Simulation summary

Task: estimate the r2SCAN meta-GGA result for Sc2InS4 (C2/m).
Answer: enthalpy of formation -1.70 eV per atom

Q: What does r2SCAN meta-GGA give for FeCo4Al3 (Im-3m)?
A: The enthalpy of formation is -0.43 eV per atom.

Task: estimate the r2SCAN meta-GGA result for BeHgSi2Sb4 (I-4).
Answer: enthalpy of formation 0.09 eV per atom

Task: estimate the rev-vdW-DF2 result for CH2ClF (P2_1).
Answer: enthalpy of formation -0.64 eV per atom

Q: What does r2SCAN meta-GGA give for Ca4CrN4 (Pnma)?
A: The enthalpy of formation is -1.05 eV per atom.

Q: What does rev-vdW-DF2 give for Zr2Se3S3 (Pm)?
A: The enthalpy of formation is -1.18 eV per atom.

Q: What does r2SCAN meta-GGA give for K2NiF4-type Ba2RuO4?
A: The enthalpy of formation is -2.31 eV per atom.

Q: What does rev-vdW-DF2 give for IrTe2 (P-3m1)?
A: The enthalpy of formation is -0.23 eV per atom.

Q: What does HSE06+D3 give for rock-salt PbSe (Fm-3m)?
A: The enthalpy of formation is -0.61 eV per atom.
As measured, PbSe (Fm-3m) has a formation enthalpy of -103.2 kJ/mol (clausthalite, 298 K).

Q: What does r2SCAN+rVV10 give for padmaite (BiPdSe)?
A: The enthalpy of formation is -0.42 eV per atom.

Q: What does HSE06 hybrid DFT give for Y9Sc2Ga3S21 (R3)?
A: The enthalpy of formation is -1.97 eV per atom.

Q: What does r2SCAN meta-GGA give for ScIn3S6 (R3)?
A: The enthalpy of formation is -1.09 eV per atom.

Q: What does r2SCAN meta-GGA give for chalcopyrite BeSnAs2?
A: The enthalpy of formation is -0.25 eV per atom.

Task: estimate the r2SCAN+rVV10 result for Ti4ZnBi2 (I4/mcm).
Answer: enthalpy of formation -0.28 eV per atom

Q: What does PBE0 give for Sr4CaO5 (I4/m)?
A: The enthalpy of formation is -2.82 eV per atom.

Q: What does HSEsol give for ZnAl2GeN4 (I-42m)?
A: The enthalpy of formation is -0.97 eV per atom.

Task: estimate the r2SCAN meta-GGA result for Cr4ZnGaC2 (P-6m2) (nonmagnetic calculation).
Answer: enthalpy of formation 0.04 eV per atom

Task: estimate the r2SCAN meta-GGA result for Zr3Os (I-42m).
Answer: enthalpy of formation -0.30 eV per atom

Q: What does r2SCAN+rVV10 give for β-Ag3VO4?
A: The enthalpy of formation is -1.23 eV per atom.

Task: estimate the r2SCAN meta-GGA result for LiRuO2 (Pnnm).
Answer: enthalpy of formation -1.42 eV per atom

Q: What does DFT (PBEsol) give for Zr2CS MAX phase (P6_3/mmc)?
A: The enthalpy of formation is -1.49 eV per atom.

Q: What does r2SCAN meta-GGA give for VFe4Co (P3m1)?
A: The enthalpy of formation is -0.13 eV per atom.

Q: What does HSE06 hybrid DFT give for DySnSbO6 (P312)?
A: The enthalpy of formation is -2.19 eV per atom.

Q: What does r2SCAN+rVV10 give for Ho2InTe (Cmcm)?
A: The enthalpy of formation is -1.11 eV per atom.

Task: estimate the DFT (PBEsol) result for ZrTa2C3 (P-3m1).
Answer: enthalpy of formation -0.79 eV per atom

Task: estimate the r2SCAN meta-GGA result for BaAgIn4 (Cmcm).
Answer: enthalpy of formation -0.37 eV per atom

Task: estimate the r2SCAN meta-GGA result for SrMnPF (P4/nmm).
Answer: enthalpy of formation -2.26 eV per atom

Q: What does vdW-DF3-opt2 give for CuAgSn (P6_3/mmc)?
A: The enthalpy of formation is 0.23 eV per atom.

Task: estimate the r2SCAN meta-GGA result for CsCl-type TiCo.
Answer: enthalpy of formation -0.41 eV per atom
Experiment gives TiCo (Pm-3m) a formation enthalpy of -82.6 kJ/mol (298 K, direct synthesis calorimetry).

Q: What does HSE06+D3 give for SrTiN2 (P4/nmm)?
A: The enthalpy of formation is -1.59 eV per atom.

Q: What does r2SCAN+rVV10 give for Sc5S7 (C2/m)?
A: The enthalpy of formation is -2.19 eV per atom.

Q: What does r2SCAN meta-GGA give for BaV3O8 (P2_1/m)?
A: The enthalpy of formation is -2.81 eV per atom.